compound, space group, system, theory, remark, calculated smallest direct gap [eV], experiment
2H-molybdenum ditelluride, P63/mmc, +0.5% [11-20] uniaxial strain, r2SCAN+rVV10, -, 1.066, "MoTe2 (P63/mmc): smallest direct gap 1.06 eV (roughly, as the A exciton's energy, at an unstated temperature, by spectroscopic ellipsometry, on exfoliated multilayer flakes)"
Ga2AlSb3, I-4m2, -3% biaxial strain in the (001) plane, HSE06@PBE, -, 1.255, -
AlGaO3, Pnma, constrained to the ScGaO3 lattice, r²SCAN, -, 2.491, "AlGaO3 (alloy, R-3c): band gap 6.45 eV (film, XPS energy-loss onset)"
CdZn5S5Se, P3m1, (10-10) in-plane biaxial strain of -0.8%, PBEsol+D3(BJ), -, 1.303, -
AlB3N4, Pmm2, -, PBE+D3, -, 2.813, -
disilicon dinitride oxide, Cmc21, at p = 5 GPa, revPBE+D3(BJ), -, 5.444, -
rock-salt strontia, -, at p = 6 GPa, PBEsol, -, 3.232, "SrO (NaCl type, Fm-3m) at ambient pressure: smallest direct gap 5.79 eV (single crystal, 2 K, direct gap at X point)"
arsenopyrite iron sulfarsenide, -, "under biaxial strain of -4.5% in the (100) plane, other dimensions fixed", HSEsol, doubtful, 1.739, unstrained FeAsS (P21/c): band gap 0.78 eV